Simulation summary

NiAuFe$_2$ (space group P2/m); GGA-PBE; volume 13.3 Å3/atom
SnCuO$_2$ (space group P4mm); r2SCAN+rVV10; volume 15.9 Å3/atom
Li4In2GaSb (space group R-3m); MACE-MPA-0 (machine-learned potential); volume 19.3 Å3/atom
Ni$_2$MnZr$_3$Si$_6$ (space group Immm); GGA-PBE; volume 14.4 Å3/atom
HfPtSi (space group Pnma); AM05; volume 15.8 Å3/atom [experimental value: volume = 15.91 Å³/atom (diffraction)]
Ta$_3$Hf$_2$C$_5$ (space group R$\bar{3}$m); PET-MAD-S 1.6 (machine-learned potential); volume 11.6 Å3/atom
CaFeSi2O6 (space group C2/c); PBE+U; volume 11.7 Å3/atom [experimental value: volume = 11.25 Å³/atom (diffraction)]
rutile HfO2 (space group P42/mnm); GGA-PBE; volume 12.7 Å3/atom [experimental value: HfO2 (P21/c): volume = 11.53 Å³/atom (diffraction)]
NiHf$_6$Sb$_2$ (space group P$\bar{6}$2m), (0001) plane strained biaxially by +1%; PET-OMat-S (machine-learned potential); volume 21.0 Å3/atom
AlScY$_2$N$_4$ (space group R3m); GGA-PBEsol; volume 12.0 Å3/atom
CrPtSr$_3$O$_6$ (space group C2/c); PBE+U; volume 14.4 Å3/atom
Sn2Pb2CGe3 (space group R3m); PET-OMat-S (machine-learned potential); volume 28.2 Å3/atom
CuAu-I ordered In$_{0.5}$Ga$_{0.5}$As (space group P$\bar{4}$m2); PET-MAD-S 1.6 (machine-learned potential); volume 25.6 Å3/atom
MoSSe (space group P6$_3$mc); PET-MAD-S 1.6+D3(BJ) (machine-learned potential); volume 19.1 Å3/atom
perovskite ZrBaS$_3$; GGA-PBE; volume 25.3 Å3/atom
ordered In$_{0.6}$Ga$_{0.4}$P (space group R3m), (0001) plane strained biaxially by -4.5%; LDA; volume 21.3 Å3/atom
ordered W$_{0.5}$Mo$_{0.5}$Se$_2$ (space group Pmmn), uniaxial strain ∥ [001]: -3%; PBE+D3(BJ); volume 19.4 Å3/atom
fluorite CdF$_2$ (space group Fm$\bar{3}$m); GGA-PBEsol; volume 13.0 Å3/atom [experimental value: volume = 13.03 Å³/atom (diffraction)]
ordered InTe$_{0.5}$S$_{0.5}$ (space group Fmmm); PET-MAD-S 1.6 (machine-learned potential); volume 30.0 Å3/atom
fcc Mo; EAM (force field); volume 17.5 Å3/atom [experimental value: Mo (Im-3m): volume = 15.58 Å³/atom (diffraction)]
TaAlO$_4$ (space group C2/c), at 3 gigapascals; SevenNet-0+D3(BJ) (machine-learned potential); volume 9.4 Å3/atom [experimental value: TaAlO4 (C2/m) at ambient pressure: volume = 11.73 Å³/atom (diffraction)]
Ti$_2$ZnMgO$_6$ (space group R3), (0001) plane strained biaxially by +1%; rigid-ion Morse (force field); volume 10.6 Å3/atom
TiS$_2$ (space group P6$_3$/mmc), at 4 gigapascals; GGA-PBEsol; volume 17.1 Å3/atom [experimental value: TiS2 (C2/m) at ambient pressure: volume = 39.12 Å³/atom (diffraction)]
Fe$_6$TiSi$_6$ (space group Cmmm); GGA-PBE (remark: doubtful); volume 12.2 Å3/atom
Ba3TiO5 (space group I4/mcm); MACE-MPA-0 (machine-learned potential); volume 18.6 Å3/atom
K$_3$Cl$_2$Br (space group I4/mmm); PET-OMAD-S (machine-learned potential); volume 32.1 Å3/atom
BiMn (space group P6$_3$/mmc); MACE-MPA-0 (machine-learned potential); volume 22.6 Å3/atom [experimental value: volume = 24.50 Å³/atom (diffraction)]
SnInAg$_5$Sb (space group Pmm2); PET-OMAD-S (machine-learned potential); volume 19.5 Å3/atom
HfZr3C2Ge2 (space group Cmm2); SevenNet-0 (machine-learned potential) (remark: doubtful: it relaxed to a cell whose proportions differ from the given one's by over 8%); volume 20.8 Å3/atom
wurtzite AlSb (space group P63mc); MACE-MPA-0 (machine-learned potential); volume 29.9 Å3/atom [experimental value: AlSb (F-43m): volume = 28.86 Å³/atom (diffraction)]
CoCdF$_4$ (space group Cmmm); PBE+U; volume 14.0 Å3/atom
ordered In$_{0.5}$Ga$_{0.5}$Se (space group R3m), (0001) plane strained biaxially by +1%; PBEsol+D3; volume 25.9 Å3/atom